Rb2SiH6 (Fm-3m): theory against experiment

### Highest zone-center phonon (calculated without LO-TO splitting)
| source | value | notes |
|---|---|---|
| DFT-r2SCAN | 1807 cm⁻¹ | calculated |
| AM05 | 1740 cm⁻¹ | calculated |
| DFT-PBEsol | 1745 cm⁻¹ | calculated |
| PET-OMAD-S (machine-learned potential) | 1734 cm⁻¹ | calculated |
| DFT (LDA) | 1744 cm⁻¹ | calculated |
| BLYP | 1751 cm⁻¹ | calculated |
| PET-MAD-S 1.6 (machine-learned potential) | 1836 cm⁻¹ | calculated |
| lab | 1742 cm⁻¹ | powder, Raman |

### Lattice constant a
| source | value | notes |
|---|---|---|
| DFT-r2SCAN | 8.104 Å | calculated |
| DFT-HSE06 | 8.148 Å | calculated |
| lab | 8.157 Å | powder X-ray diffraction |